Ti2W7 in P-3m1, #164, uniaxial [1-100] strain of +1.2% by MACE-MPA-0 (machine-learned potential) -> energy relative to the unstrained cell 2.112 meV/atom, uniaxial stress, positive in tension 3.485 GPa
LaCeCu2Si2 in P-3m1, #164 by PBEsol -> net moment 0.11 μB/atom
V2AlC MAX phase in P63/mmc, +2.25% biaxial strain in the (10-10) plane by SevenNet-l3i5 (machine-learned potential) -> volume 12.4 Å³/atom
MAX-phase Mo2GaC, uniaxial [0001] strain of -2.4% by r²SCAN -> density of states within about 0.2 eV of the Fermi level 0.529 states/eV per atom, energy relative to the unstrained cell 3.061 meV/atom, uniaxial stress, positive in tension -3.361 GPa
WMo2Ru2 in I4mm, #107 by PET-OMat-S (machine-learned potential) (remark: without LO-TO splitting) -> top optical phonon 237 cm-1
Hf3Ta2WN6 in P3m1, #156 by MACE-MPA-0 (machine-learned potential) -> volume 11.0 Å³/atom
Ir3Cu in I4/mmm by LDA -> density of states within about 0.2 eV of the Fermi level 0.977 states/eV per atom, mean Fermi velocity 4.032 10⁵ m/s
B2 PdIn, biaxially strained by +3.6% in the (110) plane by LDA -> computed band gap 0.00 eV; vs lab value: unstrained PdIn (B2, Pm-3m): band gap 0 eV (a metal, no gap)
Ti3Sn in Pm-3m, #221, shear strain of +2.25% between the [110] and [001] directions by OFR2 (remark: doubtful) -> mean Fermi velocity 1.846 10⁵ m/s
Sn2SiSSe5 in P3m1, #156 by mTASK -> mean electron mass 0.58 m_e
GeGaBiSe in P3m1, #156 by revPBE0 -> computed band gap 1.15 eV
C3H5NS2 in P-1, #2, at p = 3 GPa by PBE0 -> computed band gap 4.35 eV
TaPt2Ni in Pmmn, #59 by MACE-MPA-0 (machine-learned potential) -> lowest optical phonon at the zone centre (negative if imaginary) 77.76 cm⁻¹
FeIr3 in Pm-3m, #221 by HSE06 -> volume 13.9 Å³/atom
MoRu3NiSi7 in Pmm2, #25 by optPBE-vdW -> computed band gap 0.00 eV
Ca2MgRu2 in Immm, #71 by PET-OMat-S (machine-learned potential) -> bulk modulus 65 GPa
HgO in R3m, #160 by vdW-DF (remark: doubtful: it relaxed to a cell whose proportions differ from the given one's by over 8%) -> volume 17.5 Å³/atom; vs lab value: HgO (Imm2): volume 16.13 Å³/atom (diffraction)
C12H8AuN5O3 in C2, +0.75% biaxial strain in the (001) plane by r2SCAN+D3(BJ) -> volume 11.3 Å³/atom
ScPd6In2 in P-62m, #189 by PBEsol (remark: without LO-TO splitting) -> top optical phonon 255 cm-1
Br in Cmce, #64, at p = 4 GPa by HSE06+D3 -> computed smallest direct gap 2.833 eV, hole mass (harmonic mean over directions) 0.445 m_e
In3AlP2Sb2 in Amm2, #38, uniaxial [100] strain of +2% by r²SCAN -> lattice constant a 4.433 Å, lattice constant b 8.613 Å, lattice constant c 12.15 Å, density 4.847 g/cm³, mean distance to the nearest neighbour 2.579 Å, shortest distance from P to its first shell of neighbours 2.439 Å
Nb3Ru5Co4 in Pmmm by MS1 -> density of states within about 0.4 eV of the Fermi level 0.900 states/eV per atom
CsInTe2 in Ama2, #40 by TPSS (remark: doubtful: it includes the strain energy of another functional's geometry) -> energy of formation -0.73 eV/atom
MgY2Ni4Si3 in P-4m2, #115, biaxially strained by +0.5% in the (110) plane by HSE12 -> computed band gap 0.00 eV